Computed values

HISS predicts that As substituting for Al (next to 6 Al and 8 Ru) in Ru2Al3 (space group I4/mmm) (16.7% As) (remark: doubtful: the average over energy may be far from the value at the Fermi level itself, and can even change the other way) has a density of electronic states g(E) within roughly 0.4 eV on either side of the Fermi level of 0.074 states/eV per atom.
r²SCAN predicts that MgHf3ZrN5 (space group Cm) has a formation energy of -1.9 eV per atom.
SevenNet-0 (machine-learned potential) predicts that V_Te⁰ (next to 2 Cd and 2 Hg) in Cd5Hg3Se6Te2 (space group P1) (32-atom cell, from the pure elements) has an energy of formation of 1.5 eV.
r²SCAN gives the (1 1 0) facet of Heusler GdPd2In (4.8 Å film) a vacuum work function of 3.1 eV.
HSE06 predicts that a (11-20) film of IrRhZn4Si2 (about 8 Å thick, with Ru for the outermost Ir) has a calculated band gap E_g of 0.0 eV.
r²SCAN gives Sc6GeTe3S2 (space group C2) a calculated band gap E_g of 0.0 eV.
PBEsol gives W_Mo in Mo2Ru3Ni (space group P-6m2) (25% W) (remark: doubtful) a M_tot per cell of 0.000 Bohr magnetons, a largest atomic spin magnetic moment of 0.000 Bohr magnetons and a degree of spin polarisation around E_F of -5.13 %.
r²SCAN+D3(BJ) predicts that the (100) surface of V4Rh5 (space group I4/mmm) (8.0 Å film) has a density of electronic states g(E) within roughly 0.2 eV on either side of the Fermi level of 1.272 states/eV per atom.
SevenNet-l3i5 (machine-learned potential) gives RuRh2Ga3 (space group P-3m1) a Hill-averaged shear modulus G_H of 31.64 GPa, a Young's modulus E in the Hill approximation of 89.88 GPa, a C11 of 235.8 GPa, a C12 of 168.2 GPa, a C13 of 159.1 GPa and a C33 of 244.6 GPa.
LDA gives KAuC2 (space group P42/mmc) a calculated band gap E_g of 2.4 eV.
In experiments on bulk AgAlSe2 (I-42d), the band gap is 2.55 eV. LDA predicts that the (10-10) surface of AgAlSe2 (space group R-3m) (4.3 Å film) has a calculated band gap E_g of 0.0 eV.
PBEsol predicts that the (100) surface of V3Mo4 (space group I4/mmm) (6.1 Å film) has a density of electronic states g(E) within roughly 0.2 eV on either side of the Fermi level of 1.222 states/eV per atom.
r²SCAN gives a neutral In-on-Zn antisite in La2ZnIn (space group P4/mmm) (32-atom cell) a density of electronic states g(E) within roughly 0.4 eV on either side of the Fermi level of 0.808 states/eV per atom.
r²SCAN gives a (110) film of Au8Ag (about 12 Å thick ({100} on the underlying cubic axes), with Pd for the outermost Au) a density of electronic states g(E) within roughly 0.2 eV on either side of the Fermi level of 0.451 states/eV per atom.
r²SCAN gives BaAg2In2 (space group P4/nmm) an atomic volume of 27 Å³/atom.
BEEF-vdW predicts that the (11-20) facet of YGaSe2 (space group R-3m) (4.0 Å film) has an electron affinity χ of 3.5 eV.
PBEsol gives Ti3Ga2N (space group P4132) a K_0 of 172 GPa.
PBEsol predicts that the (11-20) facet of Ni2CuAl2 (space group R3m) (5.3 Å film) has a calculated band gap E_g of 0.0 eV.
PBEsol predicts that Ag_Ca in CaLu2O4 (space group Cmcm) (1 in 4) has a M_tot per cell of 1 Bohr magnetons and a largest atomic spin magnetic moment of 0.344 Bohr magnetons.
r²SCAN predicts that Sc4IrCu2In (space group R-3m) has a cell parameter a of 4.686 Å and a lattice constant c of 23.04 Å.
r²SCAN predicts that K_Sr in strontium disilicide (SrSi2) (space group R-3m) (1 in 8) (remark: doubtful: it includes the strain energy of another functional's geometry) has a ΔE_sub of 1.4 eV.
GW (G0W0@r²SCAN) predicts that KNiRhCl6 (space group P312) has a calculated largest eigenvalue gap in the neighborhood of the Fermi level of 4.026 eV and a calculated E_gap (HOMO-LUMO) of 4.026 eV.
PBEsol gives FeTi2Si2 (space group C2/m) (remark: doubtful: the average over energy may be far from the value at the Fermi level itself, and can even change the other way) a density of electronic states g(E) within roughly 0.4 eV on either side of the Fermi level of 0.677 states/eV per atom.
r²SCAN predicts that the (0 0 1) facet of YAgS2 (space group P-421m) (12.2 Å film) has an electron affinity χ of 3.4 eV.